MACE-MPA-0 (machine-learned potential) gives the (11-20) facet of Sn₂GeSeTe₂ (P3m1, no. 156) (8.5 Å film) a specific surface energy of 0.2 J/m^2.
SevenNet-0 (machine-learned potential) predicts that As₃PNb₄O₁₆ (P1, no. 1) has a mean atomic volume of 14 Å^3/atom.
DFT-PBE gives a (0001) film of TaCo₃ (about 10 Å thick, with Al for the outermost Co) a magnetic moment of 0.1 μ_B/atom.
DFT-PBEsol gives the Mo_Hf defect (next to 6 N) in Hf₂NbCN₂ (P3m1, no. 156) (1 in 8) a substitutional energy of 3.1 eV.
Experimentally, WSSe (P3m1) has an optical gap of 1.89 eV (film, 1 layer, 4 K, reflectance contrast and photoluminescence). PBE+D3(BJ) gives the Bi_Se defect (site 1 of 4) in WSSe (P3m1, no. 156) (1 in 12) a computed widest band gap in the vicinity of the Fermi level of 0.519 eV and a computed energy separation between the highest filled and lowest empty states of 0.000 eV.
DFT (LDA) predicts that the (100) surface of Sr2Ca2SiGe (Pmn21) (7.4 Å film) (remark: doubtful: it includes the strain energy of another functional's geometry) has a specific surface energy of 0.9 J/m^2.
DFT-PBE gives the As_Ge defect (site 3 of 4) in GeSi₂ (Cm, no. 8) (1 in 12) a lattice parameter a of 10.90 angstrom, a unit-cell edge length b of 3.959 angstrom, a cell length c of 12.95 angstrom, an average nearest-neighbor distance at the 4-coordinate dopant site of 2.484 angstrom and an atomic volume change ΔΩ/Ω_0 of 0.139 %.
As measured, Sn (Fd-3m) has a Debye temperature of 210 K (gray). As measured, Sn (I41/amd) has a Poisson's ratio of 0.33 (293 K, annealed) and a transverse speed of sound of 1.67 km/s (298 K, rolled). As measured, Sn (white, I41/amd) has a longitudinal speed of sound of 3.3 km/s (298 K). DFT-PBE predicts that α-tin (Fd-3m, no. 227) has an isotropic Poisson ratio (VRH) of 0.261, a longitudinal acoustic velocity (polycrystalline average) of 3.435 km/s, a transverse sound velocity v_t of the polycrystalline aggregate of 1.955 km/s and a Debye characteristic temperature from elastic data of 194.4 K.
hybrid DFT (HSE06) gives the (100) facet of InGa₂As₃ (I-4m2, no. 119) (10.4 Å film) an electron affinity (EA) of 3.9 eV.
rev-vdW-DF2 predicts that Mo3WS12 (P4) has a formation energy from the elements of -0.5 eV per atom.
DFT (LDA) gives a sheet of As₄S₃Se₃ (Cm, no. 8) (2 layers) (remark: doubtful) an E_vac − E_VBM of 5.3 eV.
HSE06@PBE gives the (110) surface of thortveitite-type Mg2As2O7 (C2/m) (5.1 Å film) an E_vac − E_VBM of 9.1 eV.
hybrid DFT (HSE06) gives the Cl_Se defect in a sheet of WMoS₂Se₂ (under +2.25% of biaxial strain in its plane, 12.5% Cl) a computed widest band gap in the vicinity of the Fermi level of 1.092 eV and a computed energy separation between the highest filled and lowest empty states of 0.488 eV.
r2SCAN+D3(BJ) gives a sheet of HfTiS₂Se₂ (P2/m, no. 10) (2 layers) a cleavage energy E_cl of 0.4 J/m^2.
DFT-PBE predicts that the (010) facet of Pt₂SSe₂Te (Cm, no. 8) (5.7 Å film) has a work function φ of 5.1 eV.
PW91 gives the (100) facet of Co₂NiSi₆ (Immm, no. 71) (7.6 Å film) a density of electronic states g(E) within roughly 0.2 eV on either side of the Fermi level of 0.538 states/eV per atom.
Measurements on Nb2O5 (phase not stated) find a band gap of 3.4 eV (n-type). HSE06@PBE predicts that the (010) surface of Nb2O5 (Pmmn) (12.9 Å film) has a computed band-gap energy of 3.3 eV.
DFT-PBE predicts that the (010) facet of Hf₃O₈ (Cmmm, no. 65) (11.2 Å film) has a specific surface energy of 0.6 J/m^2.
DFT-PBEsol predicts that Au₂Cu₂In₃Sn (P3m1, no. 156) has a density of electronic states g(E) within roughly 0.4 eV on either side of the Fermi level of 0.391 states/eV per atom.
DFT-PBEsol predicts that the (001) facet of SnC (tin carbide) (Pnnm, no. 58) (5.3 Å film) has a work function φ of 4.4 eV.
DFT (r2SCAN) gives the (11-20) facet of Al₂NP (R3m, no. 160) (3.4 Å film) a computed band-gap energy of 3.1 eV.
In the lab, HGaO2 (Pnma) shows a band gap of 4.9 eV (nanostructure, UV-vis absorption). HSE06@PBE predicts that diaspore-type HGaO₂ has a computed minimum direct band gap of 5.423 eV.
DFT-PBE predicts that GeSi₇ (P-43m, no. 215) has a lattice parameter a of 5.508 angstrom.
DFT (LDA) predicts that a sheet of InS (indium monosulfide) (P6₃/mmc, no. 194) (1 layer) has an E_vac − E_VBM of 6.6 eV.